In experiments on ZnO (P63mc), the thermal conductivity is 42 W/(m K) (in the basal plane, 295 K, time-domain thermoreflectance). According to HSE06, zinc oxide (ZnO) (temperature: 300) has a lattice thermal conductivity in its best direction at 300 K by the Boltzmann equation in HSE06 of 58.63 W/(m K), a mean lattice thermal conductivity with one isotope of each element at 300 K by the Boltzmann equation in HSE06 of 62.93 W/(m K), a share of the heat-carrying phonons' scattering that is by four-phonon collisions at 300 K by the Boltzmann equation in HSE06 of 12.0 %, a free path beyond which half of the heat is carried at 300 K by the Boltzmann equation in HSE06 of 189.3 nm, a lattice thermal conductivity along a at 300 K by the Boltzmann equation in HSE06 of 55.74 W/(m K) and a lattice thermal conductivity along b at 300 K by the Boltzmann equation in HSE06 of 55.74 W/(m K). At the HSE06 level, KNaLaAg(BO₃)₂ (P2₁/c) shows a formation energy of -2.3 eV per atom. At the r2SCAN, quasi-harmonic to first order level, protactinium manganese carbide (PaMnC₂) (P4/nmm) shows a mean linear thermal expansion at 300 K by r2SCAN of 7.2 10⁻⁶/K, a mean linear thermal expansion from 300 to 1000 K by r2SCAN of 8.5 10⁻⁶/K, a mean Grüneisen parameter at 300 K by r2SCAN of 1.74 and a thermal pressure coefficient at 300 K by r2SCAN of 4.75 MPa/K. At the r2SCAN+rVV10 level, the (114) surface of BaAu2Ga2 (I4/mmm) shows a work function of 3.2 eV. According to r²SCAN, a (011)-oriented surface of lanthanum iridium boride (LaIr₂B₂) (Fddd) has a surface energy of 1.7 J/m². At the HSE06 level, LaMgAsO (P4/nmm) shows a calculated band gap of 2.0 eV. According to r2SCAN+rVV10, protactinium osmium boride (PaOs₃B) (Pm3̄m) has a calculated band gap of 0.0 eV. According to r²SCAN, BeGeP2 (Pmma) has a free path beyond which half of the heat is carried at 300 K by the Boltzmann equation in r2SCAN of 152.6 nm, a share of the heat-carrying phonons' scattering that is by four-phonon collisions at 300 K by the Boltzmann equation in r2SCAN of 5.2 % and a rise in the lattice thermal conductivity in r2SCAN at 300 K with one isotope of each element of 10.2 %. According to HSE06, Li₃HfTa₂Ir₃Ga₂Si (Imm2) has a calculated band gap of 1.7 eV. At the r2SCAN+U level, NiPtRh2O6 (R3) shows a shear modulus of 99 GPa and a Young's modulus of 259 GPa. According to r²SCAN, a (332)-oriented surface of cobalt boride (Co₂B) (I4/mcm) has a surface energy of 2.8 J/m². At the r²SCAN level, lanthanum tantalum oxide (La₃TaO₇) (Pnma) shows a volume of 15 Å³ per atom.